First-principles data

Task: estimate the HSEsol result for CaAl2S4 (space group I422).
Answer: calculated smallest direct gap 4.651 eV
Measurements on CaAl2S4 (Fddd) find an optical gap of 4.83 eV (at 13 K, by optical absorption, on a single crystal).